- Ca4AlBi [P4mm]: PET-MAD-S 1.6 (machine-learned potential) Voigt–Reuss–Hill shear modulus 16.71 GPa, E_VRH 42.12 GPa, c11 37.69 GPa, c12 21.00 GPa, c13 21.93 GPa, c33 67.37 GPa
- PbSiGe₂ [P1], P1 atomic arrangement with 58% mixed pairs: PET-OMat-S (machine-learned potential) Voigt–Reuss–Hill shear modulus 26.43 GPa, E_VRH 67.10 GPa, maximum zone-centre phonon frequency ω_max of the modelled cell 357.4 cm-1, ΔE relative to the Cm configuration 18.02 meV/atom, polycrystalline Poisson's ratio ν (Hill average) 0.269, polycrystalline longitudinal sound velocity 3.791 km s⁻¹
- Cd₂SSe [P4̄m2]: MACE-MPA-0 (machine-learned potential) Voigt–Reuss–Hill shear modulus 13.40 GPa, E_VRH 36.52 GPa, c11 67.77 GPa, c12 25.60 GPa, c13 40.03 GPa, c33 52.86 GPa
- wurtzite MgS [P63mc]: PBEsol Voigt–Reuss–Hill shear modulus 17.75 GPa, E_VRH 48.34 GPa, c11 85.12 GPa, c12 50.54 GPa, c13 44.26 GPa
- InGaAl₅As₇ [Cm]: PET-OMat-S (machine-learned potential) Voigt–Reuss–Hill shear modulus 36.83 GPa, E_VRH 92.40 GPa
- Mg₅S₄Se [R3m]: PET-MAD-S 1.6 (machine-learned potential) Voigt–Reuss–Hill shear modulus 20.22 GPa, E_VRH 54.09 GPa, c11 89.74 GPa, c12 41.61 GPa, c13 35.18 GPa, c33 95.63 GPa
- Fe₆Al₂SnSi₃ [P3m1]: PET-OMat-S (machine-learned potential) Voigt–Reuss–Hill shear modulus 88.96 GPa, E_VRH 224.9 GPa, c11 319.2 GPa, c12 118.8 GPa, c13 68.20 GPa, c33 290.2 GPa
- Hf₃Zr₂O₄N [R3m]: SevenNet-l3i5 (machine-learned potential) Voigt–Reuss–Hill shear modulus 50.71 GPa, E_VRH 143.1 GPa, c11 328.0 GPa, c12 206.1 GPa, c13 256.6 GPa, c33 329.6 GPa
- wurtzite InN [P63mc]: PBE+D3(BJ) Voigt–Reuss–Hill shear modulus 52.16 GPa, E_VRH 137.8 GPa, c11 204.8 GPa, c12 100.4 GPa, c13 82.14 GPa, c33 212.8 GPa [expt.: C12 104 GPa (298 K); InN (P63mc): C11 225 GPa (film, grazing-incidence inelastic x-ray scattering), C13 108 GPa (film, grazing-incidence inelastic x-ray scattering), C33 265 GPa (film, grazing-incidence inelastic x-ray scattering)]
- MgSiN₂ [P3m1]: PBE Voigt–Reuss–Hill shear modulus 81.47 GPa, E_VRH 206.6 GPa, c11 284.1 GPa, c12 102.6 GPa, c13 63.35 GPa [expt.: MgSiN2 (Pna21): shear modulus 113 GPa (powder), Young's modulus 281 GPa (ceramic)]
- TaMoN₂ [Imm2]: MACE-MPA-0 (machine-learned potential) Voigt–Reuss–Hill shear modulus 160.4 GPa, E_VRH 423.6 GPa, polycrystalline Poisson's ratio ν (Hill average) 0.321, polycrystalline longitudinal sound velocity 7.097 km s⁻¹, polycrystalline shear wave velocity 3.644 km s⁻¹, Debye characteristic temperature from elastic data 555.2 K
- CoCuAg₂ [P4/mmm]: SevenNet-l3i5 (machine-learned potential) Voigt–Reuss–Hill shear modulus 44.41 GPa, E_VRH 120.6 GPa, c11 234.5 GPa, c12 63.30 GPa, c13 120.2 GPa, c33 195.0 GPa
- W₃VSi₈ [P2/m]: PET-OMAD-S (machine-learned potential) Voigt–Reuss–Hill shear modulus 161.6 GPa, E_VRH 384.3 GPa, polycrystalline Poisson's ratio ν (Hill average) 0.189, polycrystalline longitudinal sound velocity 6.965 km s⁻¹, polycrystalline shear wave velocity 4.313 km s⁻¹, Debye characteristic temperature from elastic data 599.5 K
- R8 Si: GFN1-xTB (tight binding) Voigt–Reuss–Hill shear modulus 41.90 GPa, E_VRH 105.2 GPa, E − E(diamond structure) 177.5 meV/atom, polycrystalline Poisson's ratio ν (Hill average) 0.256, HV (empirical estimate) 6.327 GPa, polycrystalline longitudinal sound velocity 7.378 km s⁻¹ [expt.: Si (Fd-3m): shear modulus 64.1 GPa, Young's modulus 160 GPa (298 K), Poisson's ratio 0.28 (298 K), microindentation hardness 1150 kgf/mm², longitudinal speed of sound 9 km/s (293 K)]
- WV3O8 [Pmmm]: PET-OMat-S (machine-learned potential) (remark: doubtful: it relaxed to a cell whose proportions differ from the given one's by over 8%) Voigt–Reuss–Hill shear modulus 88.23 GPa, E_VRH 231.0 GPa, polycrystalline Poisson's ratio ν (Hill average) 0.309, polycrystalline longitudinal sound velocity 7.366 km s⁻¹, polycrystalline shear wave velocity 3.873 km s⁻¹, Debye characteristic temperature from elastic data 581.0 K
- TiSnS₄ [Imma]: MACE-MPA-0 (machine-learned potential) Voigt–Reuss–Hill shear modulus 23.88 GPa, E_VRH 61.07 GPa